Computed values

Within DFT-PBEsol, Rb2KAsF6 (Fm-3m, No. 225) is found to have a harmonic average of the effective mass of holes over crystal directions of 1.929 mₑ.

FeNbSe4 (P2/m, No. 10) was studied in DFT-PBEsol, where its density of states within about 0.2 eV of the Fermi energy equals 0.653 states/eV per atom and its highest spin moment of any atom equals 0.001 μ_B.

Within DFT-PBEsol, ordered Ge0.25Si0.75O2 (R3m, No. 160) is found to have a unit-cell parameter a of 5.340 Å, a lattice constant c of 26.24 Å, a calculated density of 2.190 g/cm3 and a mean nearest-neighbour distance of 1.617 Å.

Fe2Co2PtNi (Amm2, No. 38) ((001) in-plane biaxial strain of +2%, no out-of-plane cell relaxation) was studied in DFT-PBE, where its density of states within about 0.4 eV of the Fermi energy equals 0.960 states/eV per atom, its DOS spin polarization near EF equals -62.47 %, its highest spin moment of any atom equals 2.842 μ_B and its mean in-plane stress (negative in compression) equals 7.363 GPa.

GePb3C3Sn (Pm, No. 6) (ε_biax = -1% in the (100) plane) was studied in DFT-PBEsol, where its longest center-to-vertex distance in the Pb coordination polyhedron equals 2.578 Å and its ε⊥ (normal to the (100) plane) equals 0.653 %.

KNaVF6 (F-43m, No. 216) was studied in DFT-PBEsol, where its unit-cell parameter a equals 8.226 Å, its calculated density equals 2.709 g/cm3, its mean nearest-neighbour distance equals 2.016 Å, its smallest first-neighbour distance of sodium equals 2.260 Å and its longest center-to-vertex distance in the Na coordination polyhedron equals 2.260 Å.

Within PBE0, ordered Sc0.8In0.2N (R-3m, No. 166) is found to have a computed bandgap of 2.18 eV.

MgZn2O3 (P63mc, No. 186) (at 3 gigapascals) was studied in DFT-r2SCAN, where its harmonic average of the effective mass of holes over crystal directions equals 1.069 mₑ.

IrNi2Cu2Al5 (Cm, No. 8) ((001) in-plane biaxial strain of +2%, no out-of-plane cell relaxation) was studied in PET-OMat-S (machine-learned potential), where its strain-induced change in total energy equals 10.52 meV atom⁻¹ and its mean in-plane stress (negative in compression) equals 5.793 GPa.

Within DFT-r2SCAN, TlTaS3 (Pnma, No. 62) (uniaxial strain ∥ [100]: +1.5%) is found to have a unit-cell parameter a of 9.465 Å, a unit-cell parameter b of 3.520 Å, a lattice constant c of 14.32 Å, a calculated density of 6.701 g/cm3, a mean nearest-neighbour distance of 2.512 Å and a smallest first-neighbour distance of sulfur of 2.240 Å. When TlTaS3 (Pnma) is measured, a = 9.228, b = 3.503, c = 14.209 Å (diffraction, on the paper's own axes).

Within GW (G0W0@PBE), CsPbI2Br (P4/mmm, No. 123) (at 4 gigapascals) is found to have a computed Eg^dir of 1.161 eV.

Within PET-MAD-S 1.6 (machine-learned potential), zinc blende GaBi (ε_biax = -2% in the (110) plane) is found to have a strain-induced change in total energy of 7.316 meV atom⁻¹ and a mean in-plane stress (negative in compression) of -1.921 GPa.

Mn2Fe3Ni5 (P2/m, No. 10) (ε_biax = +1.5% in the (001) plane) was studied in DFT-PBE, where its unit-cell parameter a equals 6.334 Å, its unit-cell parameter b equals 2.637 Å, its lattice constant c equals 7.327 Å, its calculated density equals 7.956 g/cm3, its mean nearest-neighbour distance equals 2.507 Å and its smallest first-neighbour distance of nickel equals 2.489 Å.

Within rev-vdW-DF2, Al2S3 (Cc, No. 9) (with the lattice vectors of Ga2S3) (remark: doubtful) is found to have an electron effective mass of 0.31 mₑ.

ordered Sc0.5In0.5N (P3m1, No. 156) (ε_biax = -1.5% in the (0001) plane) was studied in DFT-r2SCAN, where its mean atomic volume equals 14.7 Å³/atom.

Lu4PO4Cl (C2/m, No. 12) was studied in DFT-PBE (remark: doubtful), where its mean atomic volume equals 16.9 Å³/atom.